Q: What does optB88-vdW give for α-cadmium sulphate?
A: The a-axis length is 6.587 Å, the cell parameter along the b axis is 4.730 Å and the c lattice constant is 4.773 Å.
When it is measured, a = 6.558, b = 4.698, c = 4.719 Å (diffraction, on the paper's own axes).

Q: What does PBE0 give for CsTbCdSe$_3$ (space group Cmcm, No. 63)?
A: The heat of formation is -1.58 eV per atom.

Q: What does PBE+D3 give for K2Si4O9 (space group P63/m)?
A: The computed E$_g$ is 4.81 eV.

Q: What does AM05 give for cryolite (sodium aluminum fluoride)?
A: The average volume per atom is 12.2 A^3/atom.
As measured, Na3AlF6 (P21/c) has a volume of 11.72 Å³/atom (diffraction).

Q: What does B3LYP give for zircon lutetium orthovanadate (remark: the highest polar mode's)?
A: The ω$_{TO}$(Γ) is 812 cm⁻¹.

Q: What does MS2 give for NaI (space group Fm-3m)?
A: The average volume per atom is 33.4 A^3/atom.
Experiment gives it a volume of 33.90 Å³/atom (diffraction).

Q: What does AM05 give for åkermanite (dicalcium magnesium disilicate)?
A: The C$_{33}$ is 143 GPa, the C$_{44}$ is 19.3 GPa and the C$_{66}$ is 59.1 GPa.
As measured, it has a C33 of 151 GPa (295 K, piezoelectric resonance), a C44 of 30 GPa (295 K, piezoelectric resonance) and a C66 of 54 GPa (295 K, piezoelectric resonance).

Task: estimate the revTPSS result for UO2 (space group Fm-3m).
Answer: m$_{spin}$(U) 1.67 μB
Experimentally, it has an ordered moment of 1.78 μB (fluorite, single crystal, for U, 5 K, neutron diffraction).

Task: estimate the GGA-PBE result for K$_2$ZnSn$_2$Se$_6$ (space group P4/ncc, No. 130).
Answer: a-axis length 8.465 Å and c lattice constant 19.877 Å
In experiments on K2ZnSn2Se6 (P4/ncc), a = 8.151, c = 19.57 Å (293 K, diffraction).

Q: What does G0W0@r²SCAN give for β-cadmium diphosphide (space group P4$_3$2$_1$2, No. 96) (r²SCAN-relaxed geometry)?
A: The computed E$_g$ is 2.22 eV.
As measured, CdP2 (P43212) has a band gap of 2.02 eV (single crystal, 293 K).

Q: What does GGA-PBE give for Lu$_5$In$_3$ (space group P6$_3$/mcm, No. 193)?
A: The average volume per atom is 27.3 A^3/atom.

Q: What does r²SCANh give for brucite (magnesium dihydroxide) (remark: the highest polar mode's)?
A: The ω$_{TO}$(Γ) is 3889 cm⁻¹.